First-principles data

Formula & Symmetry & System & Theory & Remark & Result & experiment \\
\hline
TiSi$_{6}$C$_{7}$ & R3m & - & r²SCAN & - & lowest q = 0 optical phonon frequency ν$_{opt}$ (minus sign if imaginary) 75.03 cm-1; Tr(κ$_{L}$)/3 at 300 K 150.7 W/m-K; κ$_{ph}$(300 K) perpendicular to the c axis 202.1 W/m-K; lattice thermal conductivity κ$_{L}$ along c at 300 K 48.02 W/m-K; average κ$_{L}$ at 300 K (isotopically pure) 172.3 W/m-K & - \\
Be$_{4}$Zn$_{4}$S$_{7}$Se & P3m1 & - & r²SCAN+SOC & - & formation energy -1.0 eV per atom & - \\
CuAlS$_{2}$ (copper aluminum sulfide) & P3m1 & - & HSE06 & - & formation energy -0.9 eV per atom & - \\
TiVRu$_{2}$Si$_{4}$ & P4/mmm & - & LDA (VWN) & - & average DOS within approximately ±0.2 eV of the Fermi level 0.597 states/eV per atom & - \\
KNaTl$_{2}$I$_{4}$ & P2/m & ε = +3% along [100], all other strain components zero & HSE06 & - & calculated smallest valence-to-conduction band gap at the same k-point 3.577 eV & - \\
KLi$_{2}$SbS$_{4}$ & I$\bar{4}$2m & - & DD-PBE0 & - & calculated band gap 4.0 eV & - \\
hexagonal WC & P-6m2 & +2.4% uniaxial strain along [0001], other dimensions held & PBEsol & - & lowest q = 0 optical phonon frequency ν$_{opt}$ (minus sign if imaginary) 532.6 cm-1 & - \\
BaRhCoSb2 & I-4m2 & - & HSE06 & - & lowest q = 0 optical phonon frequency ν$_{opt}$ (minus sign if imaginary) 54.26 cm-1 & - \\
Ta2C & Pnnm & - & MACE-MPA-0 (machine-learned potential) & - & V/N 14 Å^3/atom & Ta2C (P-3m1): volume = 13.77 Å³/atom (293 K, diffraction) \\
La$_{2}$Cu$_{4}$ZnHg$_{3}$ & C222 & - & PET-OMat-S (machine-learned potential) & - & V/N 21 Å^3/atom & - \\
CsAuMnTe2 & Cmme & - & PBEsol & not the ground state & Debye temperature from elastic constants 108.7 K & - \\
ordered Sr$_{1.5}$Ca$_{0.5}$Ga & P4/mmm & - & SevenNet-0 (machine-learned potential) & - & lowest q = 0 optical phonon frequency ν$_{opt}$ (minus sign if imaginary) 39.31 cm-1 & - \\
V$_{3}$W & P4/mmm & - & r²SCAN & - & phonon resistivity ρ$_{ph}$ perpendicular to c at T = 300 K 17.56 micro-ohm cm; phonon-limited electrical resistivity ρ$_{c}$ at 300 K 16.79 micro-ohm cm; electron-phonon coupling parameter 0.951; electron mean free path at 300 K 3.085 nm & - \\
ScTaP$_{2}$ & P4/mmm & with the lattice vectors of ScZrP$_{2}$ & r²SCAN+SOC & - & average DOS within approximately ±0.2 eV of the Fermi level 0.550 states/eV per atom; average electron speed at the Fermi level 6.219 10⁵ m/s & - \\
CuCd$_{2}$GaTe$_{4}$ & I$\bar{4}$ & - & OFR2 & - & formation energy -0.4 eV per atom & - \\
TiRh2In & P4/mmm & - & r²SCAN & - & average DOS within approximately ±0.2 eV of the Fermi level 0.635 states/eV per atom; average electron speed at the Fermi level 3.302 10⁵ m/s; direction-averaged ω$_{p}$ 3.769 eV; Drude ħω_p (ab-plane component) 4.378 eV; Drude plasma energy ħω_p along the c axis 2.071 eV; ρ × λ (directional average) 13.98 10⁻¹⁶ Ω m² & - \\